Q: What does MACE-MPA-0 (machine-learned potential) give for PtPdAu6 (P4/mmm)?
A: The elastic constant C44 is 45.40 GPa.

Task: estimate the MACE-MPA-0 (machine-learned potential) result for Ir2Cu (I4/mmm).
Answer: elastic constant C44 127.7 GPa, Poisson's ratio (Hill average) 0.294, longitudinal speed of sound in a polycrystal 4.723 km/s, transverse speed of sound in a polycrystal 2.550 km/s and elastic Debye temperature 353.4 K

Task: estimate the MACE-MPA-0 (machine-learned potential) result for ZnSnCl6 (R-3).
Answer: elastic constant C44 13.59 GPa, Poisson's ratio (Hill average) 0.226, longitudinal speed of sound in a polycrystal 3.315 km/s, transverse speed of sound in a polycrystal 1.973 km/s and elastic Debye temperature 221.8 K

Q: What does GGA-PBE give for rock salt HfN (on the lattice of ScN)?
A: The elastic constant C44 is 119.0 GPa, the Poisson's ratio (Hill average) is 0.264, the longitudinal speed of sound in a polycrystal is 6.079 km/s, the transverse speed of sound in a polycrystal is 3.440 km/s and the elastic Debye temperature is 504.9 K.
In the lab, unstrained HfN (NaCl type, Fm-3m) shows a Debye temperature of 291 K (298 K, diffraction, X-ray Debye-Waller factors). In the lab, unstrained HfN (cubic, Fm-3m) shows a Poisson's ratio of 0.25. In the lab, unstrained HfN (rock salt, Fm-3m) shows a C44 of 150 GPa.

Task: estimate the PET-OMat-S (machine-learned potential) result for HfZn2Al (P4/mmm).
Answer: elastic constant C44 69.56 GPa, Poisson's ratio (Hill average) 0.259, longitudinal speed of sound in a polycrystal 4.617 km/s, transverse speed of sound in a polycrystal 2.631 km/s and elastic Debye temperature 341.9 K

Task: estimate the PET-OMat-S (machine-learned potential) result for Al2Ni3P (R-3m).
Answer: elastic constant C44 43.60 GPa

Task: estimate the PET-OMat-S (machine-learned potential) result for Ga2AlAs3 (P3m1) (on the lattice of In2AlAs3).
Answer: elastic constant C44 30.41 GPa, Poisson's ratio (Hill average) 0.077, longitudinal speed of sound in a polycrystal 4.287 km/s, transverse speed of sound in a polycrystal 2.903 km/s and elastic Debye temperature 312.4 K

Q: What does EAM (force field) give for AgNiAl3 (R3m)?
A: The elastic constant C44 is 30.85 GPa, the Poisson's ratio (Hill average) is 0.344, the longitudinal speed of sound in a polycrystal is 5.220 km/s, the transverse speed of sound in a polycrystal is 2.543 km/s and the elastic Debye temperature is 339.5 K.

Q: What does PBE+D3(BJ) give for BiPSeTe2 (R3m)?
A: The elastic constant C44 is 36.16 GPa.

Q: What does PET-OMat-S (machine-learned potential) give for TaRuCoIn (P4mm)?
A: The elastic constant C44 is 76.30 GPa, the Poisson's ratio (Hill average) is 0.316, the longitudinal speed of sound in a polycrystal is 4.653 km/s, the transverse speed of sound in a polycrystal is 2.411 km/s and the elastic Debye temperature is 320.6 K.

Task: estimate the PET-OMat-S (machine-learned potential) result for CeFeIrP2 (I-4m2).
Answer: elastic constant C44 64.53 GPa

Task: estimate the EAM (force field) result for NiAgPt2 (P4/mmm).
Answer: elastic constant C44 94.15 GPa, Poisson's ratio (Hill average) 0.362, longitudinal speed of sound in a polycrystal 4.377 km/s, transverse speed of sound in a polycrystal 2.038 km/s and elastic Debye temperature 282.7 K

Task: estimate the PET-OMat-S (machine-learned potential) result for ZnNiC2O6 (R-3).
Answer: elastic constant C44 44.06 GPa, Poisson's ratio (Hill average) 0.286, longitudinal speed of sound in a polycrystal 6.899 km/s, transverse speed of sound in a polycrystal 3.776 km/s and elastic Debye temperature 590.5 K

Task: estimate the r²SCAN result for CdHg2STe2 (P3m1).
Answer: elastic constant C44 11.95 GPa, Poisson's ratio (Hill average) 0.362, longitudinal speed of sound in a polycrystal 2.986 km/s, transverse speed of sound in a polycrystal 1.387 km/s and elastic Debye temperature 146.1 K

Task: estimate the GGA-PBEsol result for TiAs (Fm-3m).
Answer: elastic constant C44 40.85 GPa, Poisson's ratio (Hill average) 0.275, longitudinal speed of sound in a polycrystal 6.000 km/s, transverse speed of sound in a polycrystal 3.341 km/s and elastic Debye temperature 432.2 K

Task: estimate the LDA result for GaAl2As2Sb (P3m1).
Answer: elastic constant C44 31.71 GPa, Poisson's ratio (Hill average) 0.271, Vickers hardness (empirical estimate) 5.374 GPa, longitudinal speed of sound in a polycrystal 5.026 km/s, transverse speed of sound in a polycrystal 2.819 km/s and elastic Debye temperature 321.9 K

Q: What does PET-MAD-S 1.6 (machine-learned potential) give for BAl3Sb4 (P-4m2)?
A: The elastic constant C44 is 45.27 GPa.

Q: What does PET-OMat-S (machine-learned potential) give for HfZr2N3 (P-3m1)?
A: The elastic constant C44 is 113.8 GPa, the Poisson's ratio (Hill average) is 0.249, the longitudinal speed of sound in a polycrystal is 6.743 km/s, the transverse speed of sound in a polycrystal is 3.898 km/s and the elastic Debye temperature is 562.6 K.

Task: estimate the MACE-MPA-0 (machine-learned potential) result for Ba2LaTi3O8 (P4/mmm).
Answer: elastic constant C44 71.22 GPa, Poisson's ratio (Hill average) 0.275, longitudinal speed of sound in a polycrystal 6.339 km/s, transverse speed of sound in a polycrystal 3.530 km/s and elastic Debye temperature 489.5 K

Task: estimate the PET-OMAD-S (machine-learned potential) result for Zr3WN4 (P-6m2).
Answer: elastic constant C44 138.2 GPa, Poisson's ratio (Hill average) 0.270, longitudinal speed of sound in a polycrystal 6.833 km/s, transverse speed of sound in a polycrystal 3.835 km/s and elastic Debye temperature 567.5 K

Q: What does PET-OMat-S (machine-learned potential) give for TiBiAl2O6 (R3)?
A: The elastic constant C44 is 69.25 GPa, the Poisson's ratio (Hill average) is 0.292, the longitudinal speed of sound in a polycrystal is 6.478 km/s, the transverse speed of sound in a polycrystal is 3.512 km/s and the elastic Debye temperature is 530.8 K.

Task: estimate the MACE-MPA-0 (machine-learned potential) result for ZnSnO3 (R32).
Answer: elastic constant C44 46.33 GPa, Poisson's ratio (Hill average) 0.357, longitudinal speed of sound in a polycrystal 5.861 km/s, transverse speed of sound in a polycrystal 2.767 km/s and elastic Debye temperature 406.6 K

Q: What does PET-OMat-S (machine-learned potential) give for TiNiSi4 (R-3m)?
A: The elastic constant C44 is 88.76 GPa.

Task: estimate the rigid-ion Morse (force field) result for ordered Mg0.4Zn0.6O (I-4m2).
Answer: elastic constant C44 63.59 GPa, Poisson's ratio (Hill average) 0.385, longitudinal speed of sound in a polycrystal 6.366 km/s, transverse speed of sound in a polycrystal 2.756 km/s and elastic Debye temperature 406.6 K

Q: What does SevenNet-0 (machine-learned potential) give for Co2NiGe6 (P-3m1)?
A: The elastic constant C44 is 14.70 GPa.

Task: estimate the PET-OMat-S (machine-learned potential) result for MnFeNi2 (I-4m2).
Answer: elastic constant C44 134.6 GPa, Poisson's ratio (Hill average) -0.055, longitudinal speed of sound in a polycrystal 4.529 km/s, transverse speed of sound in a polycrystal 3.285 km/s and elastic Debye temperature 474.4 K

Q: What does MACE-MPA-0 (machine-learned potential) give for CdTiO2Se (P4/mmm)?
A: The elastic constant C44 is 21.20 GPa, the Poisson's ratio (Hill average) is 0.282, the longitudinal speed of sound in a polycrystal is 5.365 km/s, the transverse speed of sound in a polycrystal is 2.957 km/s and the elastic Debye temperature is 389.6 K.

Q: What does GGA-PBE give for ordered Sn0.25Si0.75 (P-4m2) (on the lattice of GeSi3)?
A: The elastic constant C44 is 50.82 GPa.

Q: What does PET-OMat-S (machine-learned potential) give for ordered Hg0.375Zn0.625Te (P3m1)?
A: The elastic constant C44 is 15.65 GPa.

Q: What does PET-OMat-S+D3(BJ) (machine-learned potential) give for TiZrS2Se2 (P3m1)?
A: The elastic constant C44 is 16.64 GPa and the Poisson's ratio (Hill average) is 0.225.

Task: estimate the SevenNet-0 (machine-learned potential) result for HfMoN2 (P-3m1).
Answer: elastic constant C44 77.37 GPa, Poisson's ratio (Hill average) 0.385, longitudinal speed of sound in a polycrystal 5.793 km/s, transverse speed of sound in a polycrystal 2.504 km/s and elastic Debye temperature 380.2 K

Task: estimate the GGA-PBEsol result for B2 CoAl.
Answer: elastic constant C44 152.8 GPa, Poisson's ratio (Hill average) 0.249, longitudinal speed of sound in a polycrystal 7.476 km/s, transverse speed of sound in a polycrystal 4.322 km/s and elastic Debye temperature 635.8 K
In experiments on it, the Debye temperature is 630 K (calorimetric, adiabatic low-temperature calorimetry).